[r2SCAN + spin-orbit coupling] Nb3In2Cl9 (C2/m): r2SCAN+SOC band gap = 1.05 eV
[r2SCAN + spin-orbit coupling] AuRb5O2S (P4/mmm): r2SCAN+SOC band gap = 1.40 eV
[r2SCAN + spin-orbit coupling] Mg5Li3GeSb3 (R3m): r2SCAN+SOC band gap = 0.95 eV
[r2SCAN + spin-orbit coupling] C13H12AgN3O3 (P-1): r2SCAN+SOC band gap = 1.98 eV
[r2SCAN + spin-orbit coupling] NaTlWS4 (P21/m): r2SCAN+SOC band gap = 2.04 eV
[r2SCAN + spin-orbit coupling] Rb5KBr6 (C2/m): r2SCAN+SOC band gap = 4.84 eV
[r2SCAN + spin-orbit coupling] LaLiRb2Cl6 (Fm-3m): r2SCAN+SOC band gap = 5.19 eV
[r2SCAN + spin-orbit coupling] C24H32N4O6 (P-1): r2SCAN+SOC band gap = 3.08 eV
[r2SCAN + spin-orbit coupling] ZnRb2Br4 (P2_1/c): r2SCAN+SOC band gap = 4.37 eV
[r2SCAN + spin-orbit coupling] Tl2BeSnF6 (P1): r2SCAN+SOC band gap = 3.27 eV
[r2SCAN + spin-orbit coupling] HgBiCsCl6 (P312): r2SCAN+SOC band gap = 3.32 eV
[r2SCAN + spin-orbit coupling] CuNaF2 (R-3m): r2SCAN+SOC band gap = 2.24 eV
[r2SCAN + spin-orbit coupling] C10H9Cl4N3Pt (P2_1/m): r2SCAN+SOC band gap = 1.50 eV
[r2SCAN + spin-orbit coupling] Ba2AsBr (R-3m): r2SCAN+SOC band gap = 1.36 eV
[r2SCAN + spin-orbit coupling] NH4GaF4 (I4/mcm): r2SCAN+SOC band gap = 6.44 eV
[r2SCAN + spin-orbit coupling] Al2Ge2O7 (C2/c): r2SCAN+SOC band gap = 4.44 eV
[r2SCAN + spin-orbit coupling] Bi2AgSe3Cl (P2_1/m): r2SCAN+SOC band gap = 0.52 eV
[r2SCAN + spin-orbit coupling] HgRb2Cs2Sb2 (R-3m): r2SCAN+SOC band gap = 1.21 eV
[r2SCAN + spin-orbit coupling] CeCa2F8 (C2/m): r2SCAN+SOC band gap = 2.04 eV
[r2SCAN + spin-orbit coupling] C22H12Cl2N2O (P-1): r2SCAN+SOC band gap = 2.19 eV
[r2SCAN + spin-orbit coupling] C10H13Cl2N3O4 (P-1): r2SCAN+SOC band gap = 3.51 eV
[r2SCAN + spin-orbit coupling] Sc2CuNaCl8 (P-1): r2SCAN+SOC band gap = 1.10 eV
[r2SCAN + spin-orbit coupling] U3BaRb4O12 (Im-3m): r2SCAN+SOC band gap = 1.64 eV
[r2SCAN + spin-orbit coupling] Zn2SrF6 (P-31m): r2SCAN+SOC band gap = 5.36 eV
[r2SCAN + spin-orbit coupling] CsRb3Se2 (Pmc21): r2SCAN+SOC band gap = 2.42 eV
[r2SCAN + spin-orbit coupling] BiRhSe3O9 (P2_12_12_1): r2SCAN+SOC band gap = 1.71 eV
[r2SCAN + spin-orbit coupling] AlPO4 (P2_1): r2SCAN+SOC band gap = 6.29 eV; vs experimental value: AlPO4 (phase not stated): optical gap = 8.1 eV
[r2SCAN + spin-orbit coupling] NaCaRhH6 (F-43m): r2SCAN+SOC band gap = 3.43 eV
[r2SCAN + spin-orbit coupling] Nb4Ag2O11 (Cc): r2SCAN+SOC band gap = 2.48 eV; vs experimental value: Nb4Ag2O11 (R3c): band gap = 3.1 eV
[r2SCAN + spin-orbit coupling] Ca2Nb2O7 (P21): r2SCAN+SOC band gap = 3.59 eV; vs experimental value: Ca2Nb2O7 (phase not stated): band gap = 4.3 eV (powder)
[r2SCAN + spin-orbit coupling] NaLiCeS3 (P21/m): r2SCAN+SOC band gap = 1.10 eV
[r2SCAN + spin-orbit coupling] SnLi8O6 (R-3): r2SCAN+SOC band gap = 4.88 eV